Na1 Sc1 Te2 (R-3m)
functional: OFR2
theoretical band gap: 0.83 eV
expt.: band gap 1.2 eV (powder, optical absorption)

Ag1 Au1 Sn8 (C222)
functional: vdW-DF-cx
volume: 25.8 Å³ per atom

Bi2 In2 Se5 (P-3m1), -1.5% (0001) biaxial strain
functional: DFT (LDA)
strain energy: 3.404 meV per atom
average in-plane stress (σ_xx + σ_yy)/2 (tensile > 0): -1.342 GPa

Nb1 W3 (P42/mmc)
functional: DFT-HSE06
lowest optical-branch frequency at the BZ center (negative for an imaginary mode): 105.2 cm^-1

Cs2MnF2Cl4 (I4/mmm)
functional: WC
remark: doubtful
reciprocal of the direction-averaged inverse hole effective mass: 1.503 m_0

Ba1 Pt2 Y1 (P4/mmm)
functional: DFT-PBEsol
θ_D^el: 187.5 K

Cu1 Sb2 (Pnnm)
functional: DFT-HSE06
theoretical band gap: 0.00 eV

Ge2 Hf1 La1 Pt2 (P-3m1)
functional: DFT-HSE06
remark: without LO-TO splitting
top zone-centre optical mode: 220 cm^-1

BeHg3S4 (P-43m)
functional: DFT-PBEsol
double refraction (n_e − n_o): 0.000

Au1 Ca2 (Cmce), uniaxially strained by +1% along [100], zero transverse strain
functional: rMS-RPBEl
near-Fermi-level density of states (DOS, window half-width ≈ 0.2 eV): 0.761 states/eV per atom

C1 Ge6 Si1 (P3m1)
functional: optB88-vdW
near-Fermi-level density of states (DOS, window half-width ≈ 0.2 eV): 0.068 states/eV per atom

MgZnO2 (Pmn21)
functional: DFT-PBEsol
volume: 12.3 Å³ per atom